Calculated properties

LAK predicts that the neutral Al vacancy (site 3 of 3) in ScAl$_3$O$_6$ [#146] (40-atom host supercell) has a calculated widest gap near the Fermi level of 5.143 eV and a calculated gap between filled and empty levels of 0.017 eV.
r²SCAN gives 2H-AgAlO$_2$ (at a (0001) biaxial strain of +1%) a calculated widest gap near the Fermi level of 1.949 eV and a calculated gap between filled and empty levels of 1.949 eV. Experiment gives unstrained AgAlO2 (Pna21) a band gap of 2.95 eV (powder).
r²SCAN gives ordered CdS$_{0.5}$Se$_{0.5}$ [#6] a calculated widest gap near the Fermi level of 1.177 eV and a calculated gap between filled and empty levels of 1.177 eV.
HSEsol gives ordered Hg$_{0.5}$Zn$_{0.5}$Se [#160] a calculated widest gap near the Fermi level of 0.614 eV and a calculated gap between filled and empty levels of 0.614 eV.
GGA-PBEsol gives Sb substituting for Ge in Ca4GeN4 [P21/c] (1 in 4) a calculated widest gap near the Fermi level of 1.204 eV and a calculated gap between filled and empty levels of 0.000 eV.
GGA-PBE gives ilmenite-type LiNbO3 [R-3] a calculated widest gap near the Fermi level of 4.012 eV and a calculated gap between filled and empty levels of 4.012 eV. Experimentally, LiNbO3 (trigonal, R3c) has a band gap of 4.2 eV (single crystal).
PBE+D3(BJ) gives the neutral N vacancy (site 3 of 3) in AlB$_5$N$_6$ [#157] (36-atom host supercell) (remark: doubtful: the moment doesn't fit the electron count, so bands are partly filled on this k-mesh) a calculated widest gap near the Fermi level of 2.150 eV and a calculated gap between filled and empty levels of 0.000 eV.
r²SCAN+D3(BJ) gives neutral antisite Se on the Mo sublattice (site 1 of 4) in ordered MoSe$_{0.75}$S$_{1.25}$ [#8] (24-atom host supercell) a calculated widest gap near the Fermi level of 0.452 eV and a calculated gap between filled and empty levels of 0.000 eV.